Simulation summary

[r2SCAN+rVV10] PdS₀.₅Se₁.₅ in Pbca, chemically disordered alloy: volume = 21.3 Å^3/atom
[DFT-r2SCAN] hexagonal BaSnSi₃O₉ in P6̄c2: volume = 13.9 Å^3/atom [experiment: volume 13.77 Å³/atom (diffraction)]
[r2SCAN with HSE06 band edges] monoclinic Be₂Sn₂As₃P in C2, antimony at the tin position (SbSn): ZPL position for hole capture by a center of charge 0 = 0.96 eV, E_rel (h⁺ capture at q = 0) = 0.18 eV, mean phonon energy Eph for capture of a hole by the 0 charge state = 28 meV, HR factor S, lower limit (h⁺ capture, charge state 0) = 6.4, classical barrier for nonradiative hole capture in charge state 0 = 0.84 eV, peak photon energy emitted if hole capture by the 0 charge state is radiative = 0.78 eV
[DFT-HSE06] monoclinic SrMgCo₂F₈ in P2/m, (101̄) surface, top layer F, then F and 2 F, from the bulk band edges: electron affinity χ = 2.09 eV